DFT results

According to GFN1-xTB (tight binding), B2NP (No. 115) ([001] axis strained by +2%, remaining dimensions unchanged) has a calculated energy band gap of 2.6 eV.
At the PBEsol+DMFT level, beta-MoGe2 (I4/mmm) (+4.5% shear strain between [001] and [100]) shows a calculated energy band gap of 0.0 eV. In experiments on unstrained MoGe2 (phase not stated), the band gap is 0 eV (metallic, no gap).
At the DFT-LDA level, Cs2KInBrCl3 (No. 6) shows a calculated energy band gap of 3.0 eV.
At the vdW-DF-cx level, Mo4Pt3Cu (Cmm2) shows a calculated energy band gap of 0.0 eV.
At the evGW@r²SCAN level, ordered Cs0.25K0.25Rb0.5MgP (No. 107) (biaxially strained by +1% in the (100) plane) shows a calculated energy band gap of 2.8 eV.
According to HSEsol, Ta2Co (No. 140) has a calculated energy band gap of 0.0 eV. In the lab, it shows a band gap of 0 eV (C16, a metal, no gap).
At the vdW-DF2 level, Sc3Rh3Ge2Si (No. 189) shows a calculated energy band gap of 0.0 eV.
According to CAM-B3LYP, AgGa3As2Se2 (No. 115) (biaxially strained by -1.2% in the (110) plane) has a calculated energy band gap of 3.3 eV.
At the HSE12 level, Cs3AuF6 (No. 2) (at a pressure of 4 GPa) shows a calculated energy band gap of 4.1 eV.
According to r²SCAN+SOC, Mg2Ir3Zn3 (No. 38) has a calculated energy band gap of 0.0 eV.
At the optB88-vdW level, Rh2Ni3 (No. 71) (under biaxial strain of -1.5% in the (100) plane, other dimensions fixed) shows a calculated energy band gap of 0.0 eV.
According to HSE06 hybrid DFT, W2Al (No. 139) has a calculated energy band gap of 0.0 eV.
At the MN15 level, InAl2NP2 (No. 44) shows a calculated energy band gap of 3.2 eV.
According to HISS, gamma-GaSe has a calculated energy band gap of 2.3 eV. Experimentally, GaSe (R3m) has a band gap of 2.0 eV.
At the HSE06 hybrid DFT level, SrBaPCl (No. 156) shows a calculated energy band gap of 2.3 eV.
At the HISS level, Cu4Hg2SiGeS8 (Pm) shows a calculated energy band gap of 2.1 eV.
At the GGA-PBEsol level, ordered Na0.5Li0.5AlO2 (No. 166) (superlattice, 2/2 stacking) shows a calculated energy band gap of 5.2 eV.
According to HISS, Ga3Al2N4Sb (Cm) has a calculated energy band gap of 0.0 eV.
According to GW (G0W0 from r²SCAN), KBiS2 (No. 160) (at a pressure of 3 GPa) has a calculated energy band gap of 2.3 eV. Measurements on KBiS2 (R-3m) at ambient pressure find a band gap of 1.55 eV (powder, diffuse reflectance).
According to DFT-LDA, Cd6SSeTe4 (No. 156) has a calculated energy band gap of 0.0 eV.
According to GGA-PBEsol, GaAl6P4As3 (No. 160) (biaxially strained by -2% in the (11-20) plane) has a calculated energy band gap of 1.0 eV.
According to GGA-PBEsol, TiMo4Al3 (I4/mmm) (on the lattice of TiCu4Al3) has a calculated energy band gap of 0.0 eV.
According to HSE06 hybrid DFT, LuTaN2O (Ima2) has a calculated energy band gap of 2.0 eV.
According to r2SCAN meta-GGA, ScNbS4 (No. 13) has a calculated energy band gap of 0.5 eV.